DFT results

Formula; Space group; Method; Result; experiment
Ca₅B₃O₉F; Cm, no. 8; HSE06+D3; "lattice parameter a 8.073 Å; unit-cell parameter b 15.930 Å; c-axis lattice parameter 3.503 Å; crystallographic angle β 100.72 degrees"; a = 8.129, b = 16.051, c = 3.539 Å (diffraction structure determination, on the paper's own axes)
cyanospinel potassium tetracyanozincate; -; optB86b-vdW; lattice parameter a 12.477 Å; a = 12.565 Å (spinel)
copper nitride; Pm3̄m, no. 221; r2SCAN0; lattice parameter a 3.797 Å; a = 3.815 Å (D0_9)
C15 LaPt2; Fd-3m; r2SCAN+rVV10; lattice parameter a 7.788 Å; a = 7.774 Å (diffraction)
B20 GaPd; -; r²SCAN; lattice parameter a 4.905 Å; a = 4.89 Å (FeSi type)
Os; P63/mmc; OFR2; "lattice parameter a 2.730 Å; c-axis lattice parameter 4.310 Å"; a = 2.735, c = 4.319 Å (hcp, 293 K)
orthorhombic BaBr2; Pnma; AM05; "lattice parameter a 8.252 Å; unit-cell parameter b 4.990 Å; c-axis lattice parameter 9.918 Å"; a = 8.276, b = 4.956, c = 9.919 Å (quoted from Brackett et al., on the paper's own axes)
D8m pentavanadium trisilicide; -; HSEsol; "lattice parameter a 9.242 Å; c-axis lattice parameter 4.639 Å"; a = 9.428, c = 4.755 Å (tetragonal)
L12 Rh₃Zr; Pm3̄m, no. 221; optB88-vdW; lattice parameter a 3.954 Å; a = 3.927 Å
antifluorite rubidium sulfide; -; r²SCAN; lattice parameter a 7.770 Å; a = 7.665 Å (fluorite or antifluorite type)
CePO4; P21/c; optB88-vdW; "lattice parameter a 6.502 Å; unit-cell parameter b 7.053 Å; c-axis lattice parameter 8.244 Å; crystallographic angle β 126.40 degrees"; b = 7.025 Å (powder X-ray diffraction, on the paper's own axes)
α-strontium metatantalate; -; rVV10; "lattice parameter a 11.177 Å; unit-cell parameter b 7.709 Å; c-axis lattice parameter 5.668 Å"; a = 11.013, b = 7.632, c = 5.621 Å (diffraction, on the paper's own axes)
Rh₂Si; Pnma, no. 62; AM05; "lattice parameter a 5.332 Å; unit-cell parameter b 3.917 Å; c-axis lattice parameter 7.394 Å"; a = 5.41, b = 3.93, c = 7.38 Å (X-ray diffraction, on the paper's own axes)
RuGa2; Fddd; AM05; "lattice parameter a 4.712 Å; unit-cell parameter b 8.118 Å; c-axis lattice parameter 8.661 Å"; a = 8.19, c = 8.712 Å (orthorhombic TiSi2 type, ceramic, powder XRD, on the paper's own axes)
NaInTe₂O₆; Pbca, no. 61; HSEsol; "lattice parameter a 8.168 Å; unit-cell parameter b 13.500 Å; c-axis lattice parameter 10.599 Å"; a = 8.265, b = 13.568, c = 10.673 Å (298 K, diffraction, on the paper's own axes)
half-Heusler CoHfSb; F4̄3m, no. 216; B3LYP; lattice parameter a 6.085 Å; a = 6.04 Å
FeB-type lanthanum monosilicide; -; SCAN; "lattice parameter a 8.463 Å; unit-cell parameter b 3.999 Å; c-axis lattice parameter 6.063 Å"; a = 8.392, b = 3.999, c = 6.062 Å (X-ray diffraction, on the paper's own axes)
URu2Si2; I4/mmm; RPBE; "lattice parameter a 4.176 Å; c-axis lattice parameter 9.626 Å"; a = 4.12, c = 9.5 Å (tetragonal)
claudetite (As2O3); P21/c; HSE06; "lattice parameter a 4.624 Å; unit-cell parameter b 14.187 Å; c-axis lattice parameter 7.013 Å; crystallographic angle β 127.44 degrees"; a = 4.546, b = 13.001 Å (X-ray diffraction, on the paper's own axes)
PbTl₄Te₃; I4/mcm, no. 140; HSE06+D3; "lattice parameter a 8.711 Å; c-axis lattice parameter 12.891 Å"; a = 8.849, c = 13.059 Å (diffraction)
pyrochlore Ta₂Sn₂O₇; -; optB86b-vdW; lattice parameter a 10.657 Å; a = 10.475 Å (pyrochlore, powder)
α-phosphorus sesquisulfide; -; r2SCAN+D3; "lattice parameter a 10.430 Å; unit-cell parameter b 9.558 Å; c-axis lattice parameter 13.691 Å"; a = 10.456, b = 9.548, c = 13.625 Å (diffraction, on the paper's own axes)
BaV₂O₆·H₂O; P2₁2₁2₁, no. 19; MS2; "lattice parameter a 7.378 Å; unit-cell parameter b 8.984 Å; c-axis lattice parameter 9.928 Å"; -
TaCl4; C2/m; vdW-DF-cx; "lattice parameter a 11.930 Å; unit-cell parameter b 6.737 Å; c-axis lattice parameter 8.311 Å; crystallographic angle β 131.63 degrees"; a = 11.898, b = 6.775, c = 8.145 Å (diffraction cell quoted from ICSD 402406, on the paper's own axes)